compound, space group, system, theory, result, experimental value
Sc5Ga3, R-3m, -, DFT (r2SCAN), maximum local magnetic moment 0.49 μB; magnetization 0.13 T; unsigned degree of spin polarisation at EF 59 %; energy by which FM order is favored over the best competing order 7 meV per magnetic atom, -
RbVCl3, #194, -, HSE06+D3, volume 24.5 Å³ per atom, volume = 25.77 Å³/atom (diffraction)
Li2Ni3Fe2O7, #8, -, r2SCAN+U, volume 9.0 Å³ per atom, -
LiFeS2, #33, -, r2SCAN+rVV10, maximum local magnetic moment 3.44 μB; magnetization 0.00 T; energy by which FM order is favored over the best competing order -489.5 meV per magnetic atom, -
L12 TiNi3, #221, NSP calculation, DFT (r2SCAN), calculated bandgap 0.00 eV, -
Sr2PdH4, R3m, -, r2SCAN+rVV10, crystal density 4.11 g/cm3; energy above the convex hull of competing phases 117 meV per atom; atomization energy per atom 3.06 eV atom⁻¹, -
Nb2InC MAX phase, #194, "wavelength: 633, thickness: 10", DFT (r2SCAN), lowest principal plasma energy 3.18 eV; 633 nm reflectivity 46 %; plasmonic quality factor −ε1/ε2 at 633 nm 0.00; L* 74; color coordinate a* 2; CIE 1976 colour parameter b* -5, -
Y12Ni5Ga2, #44, -, DFT (r2SCAN), enthalpy of formation -0.34 eV atom⁻¹, -
Cs2CuInCl6, #63, -, r2SCAN+rVV10, crystal density 4.13 g/cm3; energy above the convex hull of competing phases 32 meV per atom; atomization energy per atom 3.32 eV atom⁻¹, -
Mn2Ni4Zn, #10, -, DFT (r2SCAN), crystal density 8.33 g/cm3; energy above the convex hull of competing phases 48 meV per atom; atomization energy per atom 4.00 eV atom⁻¹; DOS(EF) 0.43 per eV per atom, -
LiSrCaFeN2, #84, -, DFT (r2SCAN), current spin polarization along the optimal direction 0.0 %; largest altermagnetic band splitting 0.00 eV; mean altermagnetic spin-splitting energy ⟨ΔE⟩ 0.000 eV; E(lowest non-altermagnetic order) − E(lowest altermagnetic order) -1.4 meV per magnetic atom, -
SrCd2, #74, -, DFT (r2SCAN), volume 28.9 Å³ per atom, volume = 28.46 Å³/atom (diffraction)
CaAl2Si2-type BaCd2As2, -, -, mBJ, calculated TB-mBJ bandgap 1.08 eV, "band gap = 0.73 eV (powder, photoluminescence)"
BaSc2F8, #65, -, r2SCAN+rVV10, crystal density 3.12 g/cm3; energy above the convex hull of competing phases 79 meV per atom; atomization energy per atom 5.84 eV atom⁻¹, -
Mn4PN5, C2, -, DFT (r2SCAN), enthalpy of formation -0.60 eV atom⁻¹, -
Cs3AuPb2Ge2, #59, -, r2SCAN+rVV10, bulk modulus K 18 GPa, -